Computed values

[PET-OMat-S (machine-learned potential)] ordered Mg0.5Zn0.5Se [R-3m, No. 166]: mean atomic volume = 20.2 Å³ per atom
[HSE06@PBE] ordered Sn0.5Ge0.5O2 [P2_1/c, No. 14]: calculated energy gap = 2.85 eV
[SCAN] PdNi3 [Fm-3m, No. 225], at 12 GPa: magnetization M = 0.58 μB per atom [lab value: Ni0.75Pd0.25 (alloy, Fm-3m) at ambient pressure: saturation moment per atom = 0.59 μB]
[DFT-r2SCAN] BaMnSb2 [I4/mmm, No. 139] (remark: doubtful: it includes the strain energy of another functional's geometry): enthalpy of formation = -0.80 eV atom⁻¹
[MACE-MPA-0 (machine-learned potential)] Y2BiNbO7 [Imma, No. 74]: enthalpy of formation = -2.87 eV atom⁻¹
[DFT-PBE] ordered Al0.5Ga0.5N [R3m, No. 160] (remark: without LO-TO splitting): highest Γ-point phonon frequency = 691 cm-1
[DFT-PBE] MnCoPd3Pt3 [Pmm2, No. 25], applied [010]–[100] shear of +2.25%: magnetization M = 0.96 μB per atom
[DFT-PBE] Si2GeSn [P3m1], +3% biaxial strain in the (0001) plane: frequency of the lowest Γ-point optical mode (negative values denote imaginary frequencies) = 58.90 cm-1
[PET-MAD-S 1.6 (machine-learned potential)] InBAsP [R3m, No. 160] (remark: without LO-TO splitting): highest Γ-point phonon frequency = 647 cm-1
[DFT-PBEsol] CdHgSSe [R3m], -3% biaxial strain in the (0001) plane, other dimensions held: nearest-neighbor distance averaged over all atoms = 2.511 Å, distance from sulfur to the closest atom in its first coordination shell = 2.478 Å, first-shell S bond distance (max.) = 2.516 Å
[GW (G0W0 from PBE)] Mg2PCl [P3m1, No. 156]: calculated energy gap = 2.86 eV
[DFT (LDA)] V6CN5 [P2/m], +2% biaxial strain in the (001) plane, other dimensions held: calculated energy gap = 0.00 eV
[PET-OMAD-S (machine-learned potential)] K2SnBr6 [P21/c]: mean atomic volume = 32.6 Å³ per atom
[DFT-PBE] AgBiPCl [Pm, No. 6], at 1.5 GPa: average DOS within approximately ±0.2 eV of the Fermi level = 0.207 states/eV per atom
[PBE+D3(BJ)] ordered W0.5Mo0.5SeTe [P-6m2, No. 187], (0001) biaxial strain, ε = +0.75%: me* = 0.67 m0
[DFT-PBE] RbLaSn2S6 [P4/mmm, No. 123]: enthalpy of formation = -0.82 eV atom⁻¹